Calculated properties

(11-20)-oriented CsPbBiCl6 surface [No. 149], thickness t = 14.6 Å; r2SCAN+rVV10; E_surf 0.18 J/m²
(100)-oriented NiAgCu2 surface [No. 139], thickness t = 7.5 Å; PET-OMat-S (machine-learned potential); E_surf 1.43 J/m²
cubic ZnTe, Mo_Zn, 1 of 16 replaced; DFT-PBEsol; ΔE_sub 3.70 eV
GaAlNAs [No. 8], Sn_Ga (next to 3 N), 1 of 9 replaced; DFT-HSE06; ΔE_sub 1.60 eV
Mg2Cd4SSe5 [No. 1]; DFT-HSE06; calculated band-gap energy 2.35 eV
matlockite-type BaHCl; vdW-DF2; volume per atom 24.6 Å³/atom; vs experimental value: volume = 23.29 Å³/atom (diffraction)
GaSF, Ge_Ga in a sheet, 1 of 12 replaced; r2SCAN+D3(BJ)-ATM; net spin magnetization integrated over the cell 1 μB; maximum local spin moment 0.179 μB
CrPtPd6 [No. 123], Au_Pt, 1 of 4 replaced; rev-vdW-DF2; electronic DOS in a window of about ±0.4 eV centered on the Fermi energy 1.386 states/eV per atom; spin polarisation near the Fermi level 30.76 %; maximum local spin moment 2.823 μB